| compound | space group | theory | remark | heat of formation [eV atom⁻¹] | lab value |
|---|---|---|---|---|---|
| SnAl3Mg10 | Cm | PET-MAD-S 1.6 (machine-learned potential) | - | -0.03 | - |
| Mg5S4Te | R-3m | LAK | doubtful: it includes the strain energy of another functional's geometry | -1.40 | - |
| Pt3Cu8Ni | I-4m2 | GGA-PBEsol | - | -0.09 | - |
| Ti3NbO8 | P2/m | GGA-PBE | - | -2.93 | - |
| ReSnS4 | P3m1 | LDA | doubtful: it includes the strain energy of another functional's geometry | -0.35 | - |
| Pb4SnGe5 | I-4m2 | GGA-PBE | - | 0.21 | - |
| Mn3CoP4O16 | Pm | PBE+U | - | -2.35 | - |
| SnTiS2Se2 | P3m1 | PET-OMat-S+D3(BJ) (machine-learned potential) | - | -0.81 | - |
| GaTi2C MAX phase | - | GGA-PBE | - | -0.80 | - |
| NiLaCaO4 | Cmcm | PBE+U | - | -2.69 | - |
| Sn3GeO8 | Pmm2 | SevenNet-l3i5 (machine-learned potential) | - | -1.60 | - |
| Ti3Nb2Ru5 | P2/m | GGA-PBEsol | - | -0.53 | - |
| HfCu4S4 | I-42m | GGA-PBE | - | -0.60 | - |
| Mo3Ti2ZrN6 | P3m1 | r²SCAN | - | -1.04 | - |
| IrSrPb2O6 | Fm-3m | GGA-PBE | doubtful: it includes the strain energy of another functional's geometry | -1.17 | - |
| TiHf2Se4Te2 | P3m1 | r2SCAN+D3(BJ) | - | -1.25 | - |
| Ga2In2SbAs2P | Pmm2 | PET-OMat-S (machine-learned potential) | - | -0.21 | - |
| GaLiCs2I6 | P4/mmm | PBE+D3(BJ) | doubtful: it includes the strain energy of another functional's geometry | -1.32 | - |
| Zn2CdMgO4 | P3m1 | WC | doubtful: it includes the strain energy of another functional's geometry | -1.69 | - |
| NbVC2 | P-6m2 | MS2 | - | -0.35 | - |
| CdHfO3 | C2/m | SevenNet-l3i5 (machine-learned potential) | - | -2.47 | - |
| CdCl2 | Fm-3m | PBE+D3(BJ) | - | -0.99 | CdCl2 (R-3m): formation enthalpy = -391 kJ/mol, or -1.35 eV/atom (298 K, thermochemical tables) |
| SnZnN2 | R-3m | LDA | - | 0.00 | - |
| GeWTe8 | P422 | GGA-PBEsol | - | 0.11 | - |